We ran WC on TaSiCSn in P3m1 and found that its average volume per atom is 16.6 A^3/atom.

We ran PET-OMat-S+D3(BJ) (machine-learned potential) on Hf3 O8 Zr1 in C2/m and found that its average volume per atom is 12.6 A^3/atom.

When Ge1 Pd4 Si3 in Cmc2₁ is calculated with PET-OMat-S (machine-learned potential), the average volume per atom is 15.5 A^3/atom.

We ran PBE+D3(BJ) on AlB3N4 in Pmm2 and found that its average volume per atom is 9.9 A^3/atom.

When AuAgIn in R3m is calculated with DFT (PBEsol), the average volume per atom is 18.7 A^3/atom.

We ran r2SCAN meta-GGA on Na2Au2TeSe in P4mm (at 1.5 GPa) and found that its average volume per atom is 22.5 A^3/atom.

When Cd1 Mg2 O4 Zn1 in Cm is calculated with MACE-MPA-0 (machine-learned potential), the average volume per atom is 10.9 A^3/atom.

We ran BLYP on delta-molybdenum mononitride in P6₃mc and found that its average volume per atom is 10.6 A^3/atom. When MoN (P63mc) is measured, the volume is 10.01 Å³/atom (diffraction).

We ran CHGNet 0.3.0 (machine-learned potential) on TaW2O8 in Cmmm and found that its average volume per atom is 12.2 A^3/atom.

We ran DFT (PBEsol) on iron monoaluminide in Pm-3m (at 7.5 gigapascals) and found that its average volume per atom is 11.1 A^3/atom. When FeAl (Pm-3m) at ambient pressure is measured, the volume is 12.32 Å³/atom (diffraction).

We ran SevenNet-0 (machine-learned potential) on vacancy-ordered double perovskite rubidium hexabromostannate(IV) in Fm-3m and found that its average volume per atom is 36.7 A^3/atom.

When magnesium tin nitride in P3m1 is calculated with DFT-LDA, the average volume per atom is 14.0 A^3/atom.

We ran PBE+U on Ir3CoO6 in Cmmm and found that its average volume per atom is 11.5 A^3/atom.

We ran PET-OMAD-S (machine-learned potential) on Nb1 O8 W3 in Cmmm (+3% axial strain in the [001] direction) (remark: doubtful: the cells may differ in a second way, such as a distortion that only some of them made, so their differences needn't come from the stated change) and found that its average volume per atom is 11.3 A^3/atom.

When SrCu4CTe in R3m is calculated with DFT (PBE), the average volume per atom is 17.1 A^3/atom.

We ran DFT (PBEsol) on CdCrMnO4 in C2/c and found that its average volume per atom is 11.4 A^3/atom.